Computed values

CaLu2O4 in Pnma, no. 62 | an estimate of Ce³⁺'s light (r²SCAN+U ΔSCF and a learned potential's force constants) | Ce(III) luminescence Stokes shift (est.): 0.38 eV | estimated FWHM of each of the two Ce³⁺ emission bands at 300 K: 244 meV
ordered Ba0.25Ca0.75Mg2N2 in P-3m1, no. 164 | an estimate of Ce³⁺'s light (r²SCAN+U ΔSCF and a learned potential's force constants) | Ce(III) luminescence Stokes shift (est.): 0.24 eV | estimated FWHM of each of the two Ce³⁺ emission bands at 300 K: 204 meV
SrCa2Al2N4 in Cc | an estimate of Ce³⁺'s light (PBEsol ΔSCF and a learned potential's force constants) | Ce(III) luminescence Stokes shift (est.): 0.29 eV | estimated FWHM of each of the two Ce³⁺ emission bands at 300 K: 223 meV
Cs2LuYSi2S8 in P1, no. 1 | an estimate of Ce³⁺'s light (PBEsol ΔSCF and a learned potential's force constants) | Ce(III) luminescence Stokes shift (est.): 0.29 eV | estimated FWHM of each of the two Ce³⁺ emission bands at 300 K: 214 meV
Li8Sr3Ca3Si4N12 in P1 | an estimate of Ce³⁺'s light (PBEsol ΔSCF and a learned potential's force constants) | Ce(III) luminescence Stokes shift (est.): 0.43 eV | estimated FWHM of each of the two Ce³⁺ emission bands at 300 K: 271 meV
BaInI3 in Pnma, no. 62 | an estimate of Ce³⁺'s light (r²SCAN+U ΔSCF and a learned potential's force constants) | Ce(III) luminescence Stokes shift (est.): 0.13 eV | estimated FWHM of each of the two Ce³⁺ emission bands at 300 K: 139 meV
LiCaAlN2 in P-1 | an estimate of Ce³⁺'s light (r²SCAN+U ΔSCF and a learned potential's force constants) | Ce(III) luminescence Stokes shift (est.): 0.21 eV | estimated FWHM of each of the two Ce³⁺ emission bands at 300 K: 198 meV
CaLuAlO4 in Pnma, no. 62 | an estimate of Ce³⁺'s light (r²SCAN+U ΔSCF and a learned potential's force constants) | Ce(III) luminescence Stokes shift (est.): 0.47 eV | estimated FWHM of each of the two Ce³⁺ emission bands at 300 K: 287 meV
Cs2CaH4 in I4/mmm, no. 139 | an estimate of Ce³⁺'s light (r²SCAN+U ΔSCF and a learned potential's force constants) | Ce(III) luminescence Stokes shift (est.): 0.28 eV | estimated FWHM of each of the two Ce³⁺ emission bands at 300 K: 313 meV
Li4Sr2CaSi2N6 in Cm, no. 8, site: Sr | an estimate of Ce³⁺'s light (PBEsol ΔSCF and a learned potential's force constants) | Ce(III) luminescence Stokes shift (est.): 0.29 eV | estimated FWHM of each of the two Ce³⁺ emission bands at 300 K: 222 meV
BaCaSiO4 in Pnma, no. 62 | an estimate of Ce³⁺'s light (PBEsol ΔSCF and a learned potential's force constants) (remark: in a strongly distorted host) | Ce(III) luminescence Stokes shift (est.): 0.32 eV | estimated FWHM of each of the two Ce³⁺ emission bands at 300 K: 226 meV
Lu2OF4 in Pmc21, no. 26 | an estimate of Ce³⁺'s light (r²SCAN+U ΔSCF and a learned potential's force constants) | Ce(III) luminescence Stokes shift (est.): 0.22 eV | estimated FWHM of each of the two Ce³⁺ emission bands at 300 K: 191 meV
Ca14Ac7P6NI28 in P3, no. 143, site: Ac1 | an estimate of Ce³⁺'s light (PBEsol ΔSCF and a learned potential's force constants) | Ce(III) luminescence Stokes shift (est.): 0.46 eV | estimated FWHM of each of the two Ce³⁺ emission bands at 300 K: 282 meV
La6Sc4GaAl4BO24 in I-4c2, no. 120 | an estimate of Ce³⁺'s light (r²SCAN+U ΔSCF and a learned potential's force constants) | Ce(III) luminescence Stokes shift (est.): 0.43 eV | estimated FWHM of each of the two Ce³⁺ emission bands at 300 K: 288 meV
rhombohedral alite (Ca3SiO5) | an estimate of Ce³⁺'s light (r²SCAN+U ΔSCF and a learned potential's force constants) | Ce(III) luminescence Stokes shift (est.): 0.50 eV | estimated FWHM of each of the two Ce³⁺ emission bands at 300 K: 284 meV
Li4BaSrCaSi2N6 in C2, no. 5 | an estimate of Ce³⁺'s light (PBEsol ΔSCF and a learned potential's force constants) | Ce(III) luminescence Stokes shift (est.): 0.39 eV | estimated FWHM of each of the two Ce³⁺ emission bands at 300 K: 254 meV
K3Gd(BO3)2 in Pnma | an estimate of Ce³⁺'s light (r²SCAN+U ΔSCF and a learned potential's force constants) | Ce(III) luminescence Stokes shift (est.): 0.16 eV | estimated FWHM of each of the two Ce³⁺ emission bands at 300 K: 168 meV
CaMgSiO4 olivine | an estimate of Ce³⁺'s light (PBEsol ΔSCF and a learned potential's force constants) | Ce(III) luminescence Stokes shift (est.): 0.24 eV | estimated FWHM of each of the two Ce³⁺ emission bands at 300 K: 213 meV
SrSiO3 in P-1 | an estimate of Ce³⁺'s light (PBEsol ΔSCF and a learned potential's force constants) | Ce(III) luminescence Stokes shift (est.): 0.20 eV | estimated FWHM of each of the two Ce³⁺ emission bands at 300 K: 182 meV
LaC6N9 in Cmcm, no. 63 | an estimate of Ce³⁺'s light (r²SCAN+U ΔSCF and a learned potential's force constants) | Ce(III) luminescence Stokes shift (est.): 0.49 eV | estimated FWHM of each of the two Ce³⁺ emission bands at 300 K: 297 meV
hingganite YBeSiO4(OH) | an estimate of Ce³⁺'s light (r²SCAN+U ΔSCF and a learned potential's force constants) | Ce(III) luminescence Stokes shift (est.): 0.27 eV | estimated FWHM of each of the two Ce³⁺ emission bands at 300 K: 217 meV
CaAl2ON2 in Cmc21, no. 36 | an estimate of Ce³⁺'s light (r²SCAN+U ΔSCF and a learned potential's force constants) | Ce(III) luminescence Stokes shift (est.): 0.40 eV | estimated FWHM of each of the two Ce³⁺ emission bands at 300 K: 259 meV
CaLaAlSiN4 in P21, no. 4 | an estimate of Ce³⁺'s light (PBEsol ΔSCF and a learned potential's force constants) | Ce(III) luminescence Stokes shift (est.): 0.22 eV | estimated FWHM of each of the two Ce³⁺ emission bands at 300 K: 190 meV
Cs2NaGdH6 in Fm-3m | an estimate of Ce³⁺'s light (PBEsol ΔSCF and a learned potential's force constants) | Ce(III) luminescence Stokes shift (est.): 0.24 eV | estimated FWHM of each of the two Ce³⁺ emission bands at 300 K: 315 meV
γ-Ca2SiO4 in Pnma, no. 62 | an estimate of Ce³⁺'s light (PBEsol ΔSCF and a learned potential's force constants) | Ce(III) luminescence Stokes shift (est.): 0.37 eV | estimated FWHM of each of the two Ce³⁺ emission bands at 300 K: 252 meV
Sr6ZrO8 in Fm-3m, no. 225 | an estimate of Ce³⁺'s light (PBEsol ΔSCF and a learned potential's force constants) | Ce(III) luminescence Stokes shift (est.): 0.28 eV | estimated FWHM of each of the two Ce³⁺ emission bands at 300 K: 216 meV
KGdO2 in R-3m | an estimate of Ce³⁺'s light (PBEsol ΔSCF and a learned potential's force constants) | Ce(III) luminescence Stokes shift (est.): 0.23 eV | estimated FWHM of each of the two Ce³⁺ emission bands at 300 K: 204 meV
BaSrLaAlS5 in Ima2, no. 46 | an estimate of Ce³⁺'s light (PBEsol ΔSCF and a learned potential's force constants) | Ce(III) luminescence Stokes shift (est.): 0.20 eV | estimated FWHM of each of the two Ce³⁺ emission bands at 300 K: 175 meV
Y2(SO4)3 in R-3c | an estimate of Ce³⁺'s light (PBEsol ΔSCF and a learned potential's force constants) | Ce(III) luminescence Stokes shift (est.): 0.26 eV | estimated FWHM of each of the two Ce³⁺ emission bands at 300 K: 205 meV
Y2Be2SiO7 in P21, no. 4, site: Y1 | an estimate of Ce³⁺'s light (PBEsol ΔSCF and a learned potential's force constants) | Ce(III) luminescence Stokes shift (est.): 0.24 eV | estimated FWHM of each of the two Ce³⁺ emission bands at 300 K: 211 meV
CaAlO(BO3) in Ccc2 | an estimate of Ce³⁺'s light (PBEsol ΔSCF and a learned potential's force constants) | Ce(III) luminescence Stokes shift (est.): 0.17 eV | estimated FWHM of each of the two Ce³⁺ emission bands at 300 K: 173 meV
CaYAlO4 in Pnma, no. 62, site: Ca | an estimate of Ce³⁺'s light (PBEsol ΔSCF and a learned potential's force constants) | Ce(III) luminescence Stokes shift (est.): 0.38 eV | estimated FWHM of each of the two Ce³⁺ emission bands at 300 K: 257 meV